DFT results

According to r2SCAN0, CaTaO2N [Pmc21] has a lattice constant a of 7.756 Å, a lattice constant b of 5.543 Å and a lattice constant c of 5.643 Å.
In experiments on InF3 (R-3c), a = 5.419, c = 14.43 Å (VF3 type). At the r2SCAN+D3 level, InF3 [R-3c] shows a lattice constant a of 5.202 Å and a lattice constant c of 14.663 Å.
At the PBE0 level, AlBr3 [P21/c] (remark: it relaxed far from the starting structure) shows a lattice constant a of 7.664 Å, a lattice constant b of 10.330 Å, a lattice constant c of 9.400 Å and a cell angle β of 95.86 degrees.
At the LAK level, cubic Laves phase Al2La shows a volume of 22.9 Å³/atom.
According to PBEsol, Rh2Lu Laves phase has a formation energy of -0.73 eV/atom.
As measured, V2Ni3O8 (Cmce) has an ordered moment of 2.4 μB (single crystal, for Ni, 0.1 K, single-crystal neutron diffraction). At the r2SCAN+rVV10 level, kagome-staircase V2Ni3O8 shows a spin moment of Ni of 1.60 μB.
According to r2SCAN+rVV10, Th3N4 [R-3m] has a calculated least direct gap of 2.17 eV.
According to r2SCANh, InSmBa2Se5 [Cmc21] (remark: 4f levels left out) has a calculated band gap of 2.12 eV.
In the lab, Ru (P63/mmc) shows a volume of 13.55 Å³/atom (diffraction). According to rev-vdW-DF2, hcp Ru [P63/mmc] has a volume of 13.6 Å³/atom.
According to r2SCAN0, HfB2O5 [P21/c] has a calculated least direct gap of 7.59 eV.
When LaB6 (Pm-3m) is measured, the Young's modulus is 393 GPa, the Poisson's ratio is 0.2, the C11 is 453.3 GPa (single crystal, 300 K, sound velocity) and the C12 is 18.2 GPa (single crystal, 300 K, sound velocity). According to vdW-DF3-opt2, LaB6 [Pm-3m] has an isotropic shear modulus of 133 GPa, an isotropic Young's modulus of 320 GPa, an isotropic Poisson's ratio of 0.202, an elastic constant C11 of 480 GPa, an elastic constant C12 of 28.2 GPa and an elastic constant C13 of 28.2 GPa.
At the r2SCAN+rVV10 level, Ag2PdO2 [Immm] shows a formation energy of -0.34 eV/atom.